compound & symmetry & case & experiment & theory & result \\
\hline
monoclinic SrBiO3 & - & +1.5% biaxial strain parallel to (001) & SrBiO3 (P21/c): a = 5.948 Å (diffraction refinement in P21/n, on the paper's own axes) & r2SCAN & a 6.047 angstrom; b lattice parameter 6.232 angstrom; c 10.38 angstrom; density ρ 7.216 g/cm^3; mean distance to the closest neighbouring atom 2.237 angstrom; shortest center-to-vertex distance in the Bi coordination polyhedron 2.124 angstrom \\
BiSbTe3 & Pmc21 & - & - & PBE+D3(BJ) & a 4.275 angstrom; b lattice parameter 12.13 angstrom; c 12.52 angstrom; density ρ 7.298 g/cm^3; mean distance to the closest neighbouring atom 2.960 angstrom; shortest center-to-vertex distance in the Sb coordination polyhedron 2.863 angstrom \\
PZT 50/50 (Pb2ZrTiO6) & P4mm & uniaxial [110] strain of -2% & - & PBE & a 3.945 angstrom; c 9.334 angstrom; density ρ 7.424 g/cm^3; mean distance to the closest neighbouring atom 2.058 angstrom; shortest center-to-vertex distance in the Ti coordination polyhedron 1.751 angstrom; longest Ti bond length in the first coordination shell 1.751 angstrom \\
CoPd3Ge2Si2 & Pm & 6 GPa & - & r2SCAN & a 5.569 angstrom; b lattice parameter 3.337 angstrom; c 6.064 angstrom; density ρ 8.541 g/cm^3; mean distance to the closest neighbouring atom 2.376 angstrom; shortest center-to-vertex distance in the Si coordination polyhedron 2.296 angstrom \\
zinc oxide (ZnO) & P4/mmm & -1.2% biaxial strain parallel to (001) & unstrained ZnO (P63mc): density = 5.606 g/cm³ (bulk) & rVV10 & a 2.826 angstrom; c 3.510 angstrom; density ρ 4.821 g/cm^3; mean distance to the closest neighbouring atom 1.998 angstrom; shortest center-to-vertex distance in the Zn coordination polyhedron 1.998 angstrom; longest Zn bond length in the first coordination shell 1.998 angstrom \\
demicheleite-(Br) (BiSBr) & Pnma & +1.5% biaxial strain in the (100) plane & BiSBr (Pnma): a = 8.155, b = 4.064, c = 9.86 Å (powder X-ray diffraction, on the paper's own axes); unstrained BiSBr (Pnma): density = 6.83 g/cm³ (298 K, X-ray) & PBE+D3(BJ) & a 8.053 angstrom; b lattice parameter 4.115 angstrom; c 9.874 angstrom; density ρ 6.515 g/cm^3; mean distance to the closest neighbouring atom 2.768 angstrom; shortest center-to-vertex distance in the Bi coordination polyhedron 2.625 angstrom \\
WMo3O12 & Pm & uniaxial [100] strain of +2% & - & rVV10 & a 3.985 angstrom; b lattice parameter 3.719 angstrom; c 14.03 angstrom; density ρ 5.301 g/cm^3; mean distance to the closest neighbouring atom 1.782 angstrom; shortest center-to-vertex distance in the O coordination polyhedron 1.689 angstrom \\
CdZnO2 & P3m1 & - & - & PBE & a 3.430 angstrom; c 5.678 angstrom; density ρ 6.021 g/cm^3; mean distance to the closest neighbouring atom 2.044 angstrom; shortest center-to-vertex distance in the Zn coordination polyhedron 1.967 angstrom; longest Zn bond length in the first coordination shell 2.064 angstrom \\
In5Bi & R-3m & - & - & PBE & a 5.199 angstrom; c 25.42 angstrom; density ρ 6.554 g/cm^3; mean distance to the closest neighbouring atom 3.111 angstrom \\
Li4MgGeO4 & C2/m & 7.5 GPa & - & PBEsol & a 11.18 angstrom; b lattice parameter 2.900 angstrom; c 5.494 angstrom; density ρ 3.634 g/cm^3; mean distance to the closest neighbouring atom 1.934 angstrom; shortest center-to-vertex distance in the Li coordination polyhedron 1.879 angstrom \\
Sn2S3Se & P2/m & - & - & PBE+D3(BJ) & a 6.413 angstrom; b lattice parameter 3.708 angstrom; c 11.72 angstrom; density ρ 4.917 g/cm^3; mean distance to the closest neighbouring atom 2.606 angstrom; ∠(a, c) of the conventional cell 90.04 deg \\
Pb2TiSnO6 & Pmm2 & +0.75% biaxial strain parallel to (001) & - & PBEsol & a 4.028 angstrom; b lattice parameter 7.995 angstrom; c 4.109 angstrom; density ρ 8.495 g/cm^3; mean distance to the closest neighbouring atom 2.052 angstrom; shortest center-to-vertex distance in the Pb coordination polyhedron 2.499 angstrom \\